Simulation summary

compound & symmetry & system & experiment & method & remark & result \\
\hline
Ti2O3 & R-3c & - & volume = 10.53 Å³/atom (diffraction) & DFT-LDA & - & volume 9.9 Å³/atom \\
triclinic In₄Al₂As₃Sb₃ & P1, No. 1 & neutral vacant As site (site 2 of 3), 24-atom cell & - & HSE06 hybrid DFT & doubtful & net spin moment of the cell 0.500 μB; largest spin moment on one atom 0.039 μB \\
In2CS & R3m & (11-20) surface, 3.8 Å film & - & DFT-LDA & - & ionization energy 5.42 eV \\
willemite-II Si₃N₄ & - & Sb substitutional on Si, 1 in 12 & - & r2SCAN meta-GGA & doubtful & net spin moment of the cell 1 μB \\
orthorhombic Cs₂SiAsP & Ima2, No. 46 & - & - & DFT (PBEsol) & - & density 3.960 g/cm³; mean distance to the nearest neighbour 2.794 Å; lattice constant a 6.283 Å; lattice constant b 14.26 Å; lattice constant c 7.485 Å; mean distance from P to its 2 nearest neighbours 2.287 Å \\
orthorhombic Ba₂CdAs₂(100) surface & Cmc2₁, No. 36 & 9.1 Å film & - & DFT (PBE) & doubtful: it includes the strain energy of another functional's geometry & surface energy 0.71 J/m2 \\
Rb2S & Pnma & neutral S vacancy, 24-atom cell, S-rich & - & PET-OMat-S+D3(BJ) (machine-learned potential) & - & formation energy 4.19 eV \\
orthorhombic GeSe & - & freestanding sheet, 4 layers & GeSe (orthorhombic (GeS-type, Pnma)): ionisation energy = 5.47 eV (photoemission) & DFT-LDA & - & ionization energy 4.85 eV \\
cubic LaFe₄Sb₁₂ & Im-3, No. 204 & - & - & DFT (PBE) & - & largest spin moment on one atom 0.132 μB \\
ZrFe6Ge6 & P6/mmm & - & - & MACE-MPA-0 (machine-learned potential) & - & formation energy -0.26 eV/atom \\
NaCl-type ScSe(001) surface & - & 13.5 Å film & - & DFT (PBE) & doubtful: it includes the strain energy of another functional's geometry & surface energy 0.25 J/m2 \\
tetragonal CaAgNiP₂ & I-4m2, No. 119 & - & - & DFT (PBEsol) & - & formation energy -0.59 eV/atom \\
Li2ClBr & P4/mmm & (110) surface, 5.3 Å film & - & DFT (PBE) & - & mean distance to the nearest neighbour 2.513 Å; distance between the film's outermost nuclei 3.050 Å; shortest distance between two atoms 2.388 Å \\
In2Ge2O7 & Fd-3m & neutral O vacancy (4-fold site), 44-atom cell & - & HSE06@PBE & - & theoretical gap between filled and empty levels 2.461 eV \\
trigonal Ta₂NbC₃(10-10) surface & P-3m1, No. 164 & 11.0 Å film & - & PET-OMat-S (machine-learned potential) & - & surface energy 3.05 J/m2 \\
rhombohedral GaBSb₂ & R3m, No. 160 & - & - & DFT (PBE) & - & density of states within about 0.4 eV of the Fermi level 0.091 states/eV per atom \\